DFT results

DFT-r2SCAN predicts that Pt3Zn2Sb (No. 164) has a volumetric mass density of 14.17 g/cm^3, a mean nearest-neighbour distance of 2.635 angstrom, a lattice parameter along the a axis of 4.233 angstrom, a c lattice constant of 6.327 angstrom and a mean first-shell distance at the Pt site of 2.974 angstrom. DFT-PBEsol predicts that YNb2B6 (No. 191) has a second-order elastic constant C33 of 405.4 GPa, a second-order elastic constant C44 of 236.0 GPa, a VRH Poisson's ratio of 0.174, a polycrystalline longitudinal sound velocity of 9.169 km/s, a transverse elastic wave velocity in the polycrystal of 5.758 km/s and a Debye temperature from elastic constants of 881.8 K. PET-MAD-S 1.6 (machine-learned potential) gives TaNbRu (No. 107) a min. optical phonon freq. at Γ (imag. as negative) of 147.2 1/cm. TPSS gives InGaSe3 (No. 9) (remark: doubtful: it includes the strain energy of another functional's geometry) a ΔEf of -0.56 eV per atom. AK13 gives RbKSe6At2 (R3) a calculated Eg^dir of 1.635 eV. optB88-vdW gives Mg3MoW2Rh6 (Cmmm) a density of states within about 0.4 eV of the Fermi energy of 0.614 states/eV per atom. GFN1-xTB (tight binding) predicts that In4NPAs2 (No. 156) (remark: without LO-TO splitting) has an ω_max(Γ) of 420 1/cm. DFT-PBEsol gives W5Ru3 (No. 115) a second-order elastic constant C44 of 89.92 GPa, a VRH Poisson's ratio of 0.334, a polycrystalline longitudinal sound velocity of 5.359 km/s, a transverse elastic wave velocity in the polycrystal of 2.676 km/s and a Debye temperature from elastic constants of 362.6 K. DFT-HSE06 gives ordered Hf0.5Zr0.5NbGe (No. 107) (remark: without LO-TO splitting) an ω_max(Γ) of 294 1/cm. DFT-r2SCAN predicts that Ta2AlCo5 (C222) has a longest center-to-vertex distance in the Al coordination polyhedron of 2.755 angstrom. DFT-PBEsol gives BaZrP2 (No. 166) a cell volume per atom of 23.9 Å3/atom. DFT-PBEsol gives Al3BP3Sb (No. 156) a lattice parameter along the a axis of 3.777 angstrom, a c lattice constant of 12.89 angstrom, a volumetric mass density of 3.194 g/cm^3, a mean nearest-neighbour distance of 2.309 angstrom, a shortest P nearest-neighbour distance of 2.245 angstrom and a longest center-to-vertex distance in the P coordination polyhedron of 2.380 angstrom. TM predicts that NiCuTe (No. 216) has a density of states within about 0.2 eV of the Fermi energy of 0.493 states/eV per atom and a Fermi-surface average of vF of 6.283 10⁵ m/s. DFT (LDA) predicts that Ti6N (No. 162) (+1.5% biaxial strain in the (0001) plane, other dimensions held) has a density of states within about 0.2 eV of the Fermi energy of 0.968 states/eV per atom. As measured, ScAuGe (P63mc) has a = 4.308, c = 6.846 Å (diffraction). DFT-PBEsol gives ScAuGe (No. 186) a lattice parameter along the a axis of 4.310 angstrom, a c lattice constant of 6.787 angstrom, a volumetric mass density of 9.568 g/cm^3, a mean nearest-neighbour distance of 2.659 angstrom, a shortest Ge nearest-neighbour distance of 2.576 angstrom and a longest center-to-vertex distance in the Ge coordination polyhedron of 3.196 angstrom. PET-OMat-S (machine-learned potential) predicts that HgBe3S2Se2 (Pmm2) has a bulk modulus of 71 GPa. DFT (LDA) gives Ag2ZnGa2 (No. 164) a density of states within about 0.2 eV of the Fermi energy of 0.212 states/eV per atom. WC predicts that CaCu5-type SrPt5 (+2.4% biaxial strain in the (10-10) plane) has a density of states within about 0.2 eV of the Fermi energy of 0.645 states/eV per atom, a ΔE vs. the undeformed cell of 20.28 meV per atom and an average in-plane stress (tensile positive) of 7.123 GPa. DFT-PBEsol gives Ta2Mo2CN (No. 164) a ρλ perpendicular to the c-axis of 9.060 10⁻¹⁶ Ω m², a ρ0λ along c of 13.01 10⁻¹⁶ Ω m², a VRH Poisson's ratio of 0.302, a polycrystalline longitudinal sound velocity of 5.977 km/s, a transverse elastic wave velocity in the polycrystal of 3.182 km/s and a Debye temperature from elastic constants of 451.7 K. DFT-r2SCAN predicts that CaFeCoP2 (No. 119) (on the lattice of BaFeCoP2) has a density of states within about 0.2 eV of the Fermi energy of 0.409 states/eV per atom. r²SCAN+rVV10 gives CoAuSn4 (No. 123) a cell volume per atom of 21.8 Å3/atom. HSEsol+SOC gives InAu2Sb (No. 6) (remark: doubtful: it relaxed to a cell whose proportions differ from the given one's by over 8%) a calculated E_gap of 0.00 eV. mBEEF gives Mg2Cd4TeSSe4 (C2/m) a cell volume per atom of 22.8 Å3/atom. Experiment gives PdCu3 (P4/mmm) a volume of 12.50 Å³/atom (diffraction). DFT-r2SCAN gives PdCu3 (No. 166) a cell volume per atom of 12.4 Å3/atom. DFT (LDA) gives PdGeS4 (P2/m) (at 2 GPa) a min. optical phonon freq. at Γ (imag. as negative) of 120.9 1/cm. DFT-r2SCAN predicts that KLi2As (No. 166) has a cell volume per atom of 23.5 Å3/atom. DFT-HSE06 predicts that TiSi3C4 (No. 156) (at 2.5 GPa) has a calculated Eg^dir of 2.171 eV. DFT-HSE06 predicts that ZrSn6 (No. 225) (on the lattice of ZrIn6) has a calculated E_gap of 0.00 eV. optPBE-vdW predicts that InGa5P3As3 (P3m1) has a cell volume per atom of 23.5 Å3/atom. DFT-PBEsol predicts that Th3P4-type Zr3N4 has a min. optical phonon freq. at Γ (imag. as negative) of 140.5 1/cm. In the lab, CuTlSe2 (I-42d) shows a formation enthalpy of -97.91 kJ/mol (298 K, EMF with Cu4RbCl3I2 solid electrolyte). DFT (LDA) predicts that chalcopyrite CuTlSe2 has a ΔEf of -0.19 eV per atom. DFT-PBEsol predicts that CaSF (No. 12) (remark: doubtful: it relaxed to a cell whose proportions differ from the given one's by over 8%) has a min. optical phonon freq. at Γ (imag. as negative) of 80.19 1/cm, a direction-averaged optical dielectric constant of 3.837 and a long-wavelength index of refraction (isotropic average) of 1.959.